{"compound": "double perovskite LiLa₂OsO₆", "method": "DFT (r2SCAN)", "computed energy band gap [eV]": 1.19}
{"compound": "cubic DyTl", "space_group": "Pm3̄m", "method": "DFT (PBE)", "remark": "4f levels left out", "computed energy band gap [eV]": 0.00}
{"compound": "orthorhombic CdMnRhO₄", "space_group": "Imma", "method": "DFT (r2SCAN)", "computed energy band gap [eV]": 0.25}
{"compound": "trigonal BaInGaH₂", "space_group": "P3m1", "method": "hybrid DFT (HSE06)", "computed energy band gap [eV]": 0.00}
{"compound": "orthorhombic KGaH₂", "space_group": "Cmcm", "method": "GW (G0W0@HSE06)", "computed energy band gap [eV]": 2.48}
{"compound": "tetragonal LaBi₂O₄Cl", "space_group": "P4/mmm", "method": "r2SCANh", "computed energy band gap [eV]": 2.27, "measured": "LaBi2O4Cl (P21/c): band gap = 2.79 eV (powder, optical absorption edge)"}
{"compound": "trigonal CdNi₄Mn₇F₂₄", "space_group": "P312", "method": "hybrid DFT (HSE06)", "computed energy band gap [eV]": 4.22}
{"compound": "orthorhombic FeSnF₇", "space_group": "Cmc2₁", "method": "DFT (PBE)", "computed energy band gap [eV]": 1.85}
{"compound": "NaLiS", "space_group": "Pnma", "method": "DD-r2SCANH", "computed energy band gap [eV]": 5.67}
{"compound": "orthorhombic CsCuSe", "space_group": "Cmcm", "method": "hybrid DFT (HSE06)", "computed energy band gap [eV]": 2.67}
{"compound": "tetragonal AcOCl", "space_group": "P4/nmm", "method": "hybrid DFT (HSE06)", "computed energy band gap [eV]": 5.79}
{"compound": "CuGaGeS4", "space_group": "P2", "method": "r2SCANh", "computed energy band gap [eV]": 2.25}
{"compound": "tetragonal Na₃Mn₄AgBi₄", "space_group": "I4mm", "method": "r2SCAN+rVV10", "computed energy band gap [eV]": 0.00}
{"compound": "rhombohedral Na₃VO₄·3H₂O", "space_group": "R3", "method": "hybrid DFT (HSE06)", "computed energy band gap [eV]": 5.71}
{"compound": "monoclinic Sr₂Cu(PO₄)₂", "space_group": "C2/m", "method": "DFT (r2SCAN)", "computed energy band gap [eV]": 1.86}
{"compound": "FeCl3", "space_group": "Fddd", "method": "r2SCAN+U", "computed energy band gap [eV]": 2.10}